- Cu$_{2}$ZnSnS$_{4}$ (I-4, No. 82): GGA-PBEsol cell parameter a 5.376 angstrom, lattice parameter c 10.76 angstrom, ρ 4.692 g/cc, mean distance to the closest neighbouring atom 2.302 angstrom, shortest Sn nearest-neighbour distance 2.443 angstrom, distance from tin to the furthest atom in its first coordination sphere 2.443 angstrom [experiment: a = 5.455, c = 10.88 Å (single crystal, X-ray diffraction), density 4.49 g/cm³ (tetragonal, directly measured density)]
- SrBiO2I (Cmcm), -1% biaxial strain in the (010) plane: GGA-PBEsol cell parameter a 5.800 angstrom, unit-cell edge length b 13.54 angstrom, lattice parameter c 5.685 angstrom, ρ 6.777 g/cc, mean distance to the closest neighbouring atom 2.521 angstrom, shortest I nearest-neighbour distance 3.497 angstrom [experiment: SrBiO2I (Cmcm): a = 5.872, b = 13.534, c = 5.736 Å (diffraction, on the paper's own axes)]
- AlBN2 (Pmmn), at 2 GPa: rev-vdW-DF2 cell parameter a 2.764 angstrom, unit-cell edge length b 5.227 angstrom, lattice parameter c 5.056 angstrom, ρ 2.992 g/cc, mean distance to the closest neighbouring atom 1.557 angstrom, shortest B nearest-neighbour distance 1.459 angstrom
- ordered Mg$_{0.75}$Zn$_{0.25}$S (C2/m, No. 12), (010) in-plane biaxial strain of -1.2%: r²SCAN cell parameter a 11.95 angstrom, unit-cell edge length b 3.676 angstrom, lattice parameter c 6.251 angstrom, ρ 3.272 g/cc, mean distance to the closest neighbouring atom 2.543 angstrom, shortest Zn nearest-neighbour distance 2.533 angstrom
- PbSnO$_{2}$ (R3m, No. 160), (0001) in-plane biaxial strain of +3%: GGA-PBE cell parameter a 3.911 angstrom, lattice parameter c 17.61 angstrom, ρ 7.642 g/cc, mean distance to the closest neighbouring atom 2.234 angstrom, shortest Pb nearest-neighbour distance 2.461 angstrom, distance from lead to the furthest atom in its first coordination sphere 2.461 angstrom
- LiGaS$_{2}$ (P2$_{1}$, No. 4): GGA-PBEsol cell parameter a 6.541 angstrom, unit-cell edge length b 6.192 angstrom, lattice parameter c 8.020 angstrom, ρ 2.879 g/cc, mean distance to the closest neighbouring atom 2.282 angstrom, β (conventional cell) 90.05 deg [experiment: LiGaS2 (Pna21): density 2.94 g/cm³ (calculated X-ray density)]
- ordered AgIn$_{0.5}$Ga$_{0.5}$S$_{2}$ (I-4, No. 82): GGA-PBE cell parameter a 5.849 angstrom, lattice parameter c 11.08 angstrom, ρ 4.631 g/cc, mean distance to the closest neighbouring atom 2.406 angstrom, shortest In nearest-neighbour distance 2.509 angstrom, distance from indium to the furthest atom in its first coordination sphere 2.509 angstrom
- galena (PbS) (Fm-3m), at 2 GPa: GGA-PBEsol cell parameter a 5.841 angstrom, ρ 7.976 g/cc, mean distance to the closest neighbouring atom 2.920 angstrom, shortest Pb nearest-neighbour distance 2.920 angstrom, distance from lead to the furthest atom in its first coordination sphere 2.920 angstrom, ΔV/V$_{0}$ -3.085 % [experiment: PbS (cubic, Fm-3m) at ambient pressure: a = 5.936 Å (299 K), density 7500 kg/m³ (299 K)]
- Hf3ZrO8 (P-4m2), +2.4% biaxial strain in the (001) plane: GGA-PBE cell parameter a 3.684 angstrom, lattice parameter c 10.39 angstrom, ρ 8.884 g/cc, mean distance to the closest neighbouring atom 2.091 angstrom, shortest Hf nearest-neighbour distance 2.088 angstrom, distance from hafnium to the furthest atom in its first coordination sphere 2.089 angstrom
- InAl2P3 (P3m1): DFT-LDA cell parameter a 3.933 angstrom, lattice parameter c 9.643 angstrom, ρ 3.364 g/cc, mean distance to the closest neighbouring atom 2.373 angstrom
- Ni$_{2}$InSb (Pmn2$_{1}$, No. 31), -1% [010] uniaxial strain: GGA-PBEsol cell parameter a 3.852 angstrom, unit-cell edge length b 6.037 angstrom, lattice parameter c 5.514 angstrom, ρ 9.168 g/cc, mean distance to the closest neighbouring atom 2.554 angstrom, shortest Sb nearest-neighbour distance 2.501 angstrom
- Nb$_{2}$CN (Pmmn, No. 59), -1% [001] uniaxial strain: GGA-PBEsol cell parameter a 3.142 angstrom, unit-cell edge length b 4.400 angstrom, lattice parameter c 6.212 angstrom, ρ 8.192 g/cc, mean distance to the closest neighbouring atom 2.181 angstrom, shortest Nb nearest-neighbour distance 2.173 angstrom
- TaNbO$_{5}$ (Pm, No. 6), -2% [001] uniaxial strain: DFT-LDA cell parameter a 3.807 angstrom, lattice parameter c 6.579 angstrom, ρ 6.336 g/cc, distance from oxygen to the furthest atom in its first coordination sphere 2.207 angstrom, average Poisson strain 0.843 %
- ScIn4AlN6 (Cm), +2% uniaxial strain along [100]: GGA-PBE cell parameter a 13.04 angstrom, unit-cell edge length b 3.468 angstrom, lattice parameter c 8.199 angstrom, ρ 5.706 g/cc, mean distance to the closest neighbouring atom 2.074 angstrom, shortest Al nearest-neighbour distance 1.934 angstrom
- CsKTeCl$_{6}$ (F-43m, No. 216), (111) in-plane biaxial strain of +1.5%: GGA-PBE cell parameter a 10.63 angstrom, ρ 2.834 g/cc, mean distance to the closest neighbouring atom 2.815 angstrom, shortest Cs nearest-neighbour distance 3.724 angstrom, distance from cesium to the furthest atom in its first coordination sphere 3.791 angstrom, out-of-plane strain ε$_{⊥}$ for the (111) orientation -1.062 %
- Fe$_{2}$Co$_{3}$Ni$_{3}$ (Pmmm, No. 47): GGA-PBEsol cell parameter a 3.475 angstrom, unit-cell edge length b 3.510 angstrom, lattice parameter c 6.927 angstrom, ρ 9.131 g/cc, mean distance to the closest neighbouring atom 2.448 angstrom, shortest Fe nearest-neighbour distance 2.447 angstrom
- marcasite RuP$_{2}$, 8 GPa: GGA-PBEsol cell parameter a 5.065 angstrom, unit-cell edge length b 5.819 angstrom, lattice parameter c 2.817 angstrom, ρ 6.520 g/cc, mean distance to the closest neighbouring atom 2.247 angstrom, shortest Ru nearest-neighbour distance 2.311 angstrom [experiment: RuP2 (Pnnm): a = 5.117, b = 5.891, c = 2.871 Å (diffraction, on the paper's own axes); RuP2 (loellingite, Pnnm) at ambient pressure: density 6.26 g/cm³ (298 K)]
- Li2NiAlO4 (C2/m), +1.5% biaxial strain in the (001) plane: GGA-PBEsol cell parameter a 9.760 angstrom, unit-cell edge length b 2.883 angstrom, lattice parameter c 4.820 angstrom, ρ 4.080 g/cc, mean distance to the closest neighbouring atom 1.925 angstrom, shortest Al nearest-neighbour distance 1.877 angstrom
- NiPt$_{3}$Si$_{4}$ (Pm, No. 6), (001) in-plane biaxial strain of -1.2%: GGA-PBE cell parameter a 5.437 angstrom, unit-cell edge length b 3.528 angstrom, lattice parameter c 6.017 angstrom, ρ 10.88 g/cc, mean distance to the closest neighbouring atom 2.388 angstrom, shortest Ni nearest-neighbour distance 2.360 angstrom
- ordered In$_{0.5}$Al$_{0.5}$Sb (R3m, No. 160), 1 GPa: GGA-PBE cell parameter a 4.511 angstrom, lattice parameter c 22.12 angstrom, ρ 4.924 g/cc, mean distance to the closest neighbouring atom 2.720 angstrom, shortest Sb nearest-neighbour distance 2.673 angstrom, distance from antimony to the furthest atom in its first coordination sphere 2.845 angstrom
- InSe (I4/mcm, No. 140): GGA-PBEsol cell parameter a 7.931 angstrom, lattice parameter c 6.731 angstrom, ρ 6.081 g/cc, mean distance to the closest neighbouring atom 2.807 angstrom [experiment: InSe (rhombohedral, R3m): density 5.53 g/cm³]
- ordered Mg$_{0.5}$Zn$_{0.5}$GeO$_{3}$ (Cm, No. 8): GGA-PBEsol cell parameter a 12.74 angstrom, unit-cell edge length b 3.038 angstrom, lattice parameter c 5.800 angstrom, ρ 5.002 g/cc, mean distance to the closest neighbouring atom 1.808 angstrom, β (conventional cell) 101.8 deg
- ordered In$_{0.75}$Ga$_{0.25}$P$_{0.25}$Sb$_{0.75}$ (Pmm2, No. 25), (001) in-plane biaxial strain of +1.5%: GGA-PBEsol cell parameter a 4.488 angstrom, unit-cell edge length b 4.494 angstrom, lattice parameter c 12.32 angstrom, ρ 5.416 g/cc, mean distance to the closest neighbouring atom 2.686 angstrom, shortest P nearest-neighbour distance 2.620 angstrom
- Ti$_{4}$CN$_{3}$ (P4/mmm, No. 123): GGA-PBE cell parameter a 3.018 angstrom, lattice parameter c 8.546 angstrom, ρ 5.238 g/cc, mean distance to the closest neighbouring atom 2.121 angstrom, shortest N nearest-neighbour distance 2.119 angstrom, distance from nitrogen to the furthest atom in its first coordination sphere 2.158 angstrom